First-principles data

We ran PET-OMAD-S (machine-learned potential) on trigonal PbZrNSb in P3m1 and found that its formation energy from the elements is -0.55 eV/atom.

When L12 Ni3Mn in Pm-3m (+1% biaxial strain in the (111) plane) is calculated with GGA-PBEsol, the magnetization M is 1.15 μ_B/atom. Measurements on unstrained Ni0.75Mn0.25 (Pm-3m) find a saturation moment per atom of 1.02 μB (atomically ordered).

We ran HSE06 hybrid DFT on orthorhombic NaLiSb2Se4 in Pmm2 (+1% uniaxial strain along [001]) and found that its computed E_g^dir is 0.549 eV.

We ran GGA-PBE on HgTe in P3221 and found that its cell volume per atom is 33.8 Å3/atom. Experiment gives HgTe (F-43m) a volume of 33.85 Å³/atom (diffraction).

When orthorhombic Ga5N2As3 in Imm2 (at 3 GPa) is calculated with r2SCAN meta-GGA, the cell volume per atom is 17.0 Å3/atom.

We ran r2SCAN meta-GGA on tetragonal Ba6SiGeO10 in I-42m (-1% biaxial strain in the (110) plane) and found that its computed E_gap is 3.91 eV.

When tetragonal ScSnSe2I in I-4m2 is calculated with revPBE, the cell volume per atom is 35.3 Å3/atom.

When 2H-silicon carbide (+1.2% biaxial strain in the (10-10) plane) is calculated with GGA-PBEsol, the electron effective mass m* is 0.36 m0. Experiment gives unstrained SiC (α, wurtzite, P63mc) an electron mass of 0.6 m_e.

We ran GGA-PBE on monoclinic Mg2YVO6 in Cc and found that its a-axis lattice constant is 11.20 Å, its b-axis lattice constant is 8.244 Å, its c is 5.914 Å, its crystallographic density D_x is 3.715 g/cm^3, its mean NN distance is 1.913 Å and its conventional unit-cell parameter β is 111.3 deg.

When In2GaSb3 in Cc (+0.5% biaxial strain in the (010) plane) is calculated with GGA-PBE, the cell volume per atom is 34.4 Å3/atom.

We ran AM05 on C14 HfAl2 in P6_3/mmc (+3% biaxial strain in the (0001) plane) (remark: doubtful: the average over energy may be far from the value at the Fermi level itself, and can even change the other way) and found that its density of states N(E) averaged over approximately E_F ± 0.4 eV is 0.419 states/eV per atom.

When monoclinic SnGe2Si3N8 in Pm (+1.2% biaxial strain in the (010) plane) is calculated with r2SCAN meta-GGA, the cell volume per atom is 12.1 Å3/atom.

When orthorhombic ZnIn2S2Se2 in Cmm2 is calculated with GGA-PBE, the directionally averaged hole effective mass (harmonic mean) is 0.332 m0.

We ran GGA-PBEsol on orthorhombic Al3PSb2 in Imm2 and found that its cell volume per atom is 26.0 Å3/atom.

When orthorhombic Cd3BeS2Se2 in Cmm2 is calculated with GGA-PBEsol (remark: doubtful), the static dielectric constant κ is 10.1.

When rhombohedral InAl5N6 in R32 is calculated with GGA-PBE, the crystallographic density D_x is 4.247 g/cm^3, the mean NN distance is 1.922 Å, the a-axis lattice constant is 5.851 Å, the c is 13.21 Å and the mean In-site bond distance (CN = 5) is 2.182 Å.

We ran GGA-PBEsol on NaAg3I4 in P-43m and found that its electron effective mass m* is 0.21 m0.

We ran r2SCAN meta-GGA on trigonal HgCd3S2Se2 in P3m1 (+3% biaxial strain in the (0001) plane) and found that its cell volume per atom is 28.2 Å3/atom.

We ran GGA-PBE on rhombohedral InAlO3 in R32 (-1.5% biaxial strain in the (11-20) plane) and found that its cell volume per atom is 10.7 Å3/atom.

We ran WC on orthorhombic strontium titanate (SrTiO3) in Amm2 and found that its computed E_g^dir is 2.240 eV. Measurements on SrTiO3 (Pm-3m) find a smallest direct gap of 3.85 eV (spectroscopic ellipsometry at room temperature).

We ran PW91 on rhombohedral CoNiSi4 in R-3m and found that its cell volume per atom is 13.2 Å3/atom.

We ran GGA-PBEsol on orthorhombic Sr2HfTiO6 in Amm2 (started as Cm) and found that its ΔE (vs. Amm2 phase) is 0.00 meV atom⁻¹.

We ran rVV10 on trigonal WSTe in P3m1 and found that its crystallographic density D_x is 8.529 g/cm^3, its mean NN distance is 2.564 Å, its a-axis lattice constant is 3.392 Å, its c is 6.713 Å and its mean W-site bond distance (CN = 3) is 2.443 Å.

We ran PET-OMat-S (machine-learned potential) on hexagonal CoFe in P-6m2 (+2.25% shear strain between [0001] and [11-20]) (remark: not the ground state) and found that its elastic strain energy is 2.152 meV atom⁻¹ and its τ_shear is 2.895 GPa.